How well do first-principles methods describe NdCrOS2 (C2/m)?

### Volume
| source | value | notes |
|---|---|---|
| r²SCAN | 16.86 Å³/atom | calculated |
| experiment | 16.55 Å³/atom | diffraction |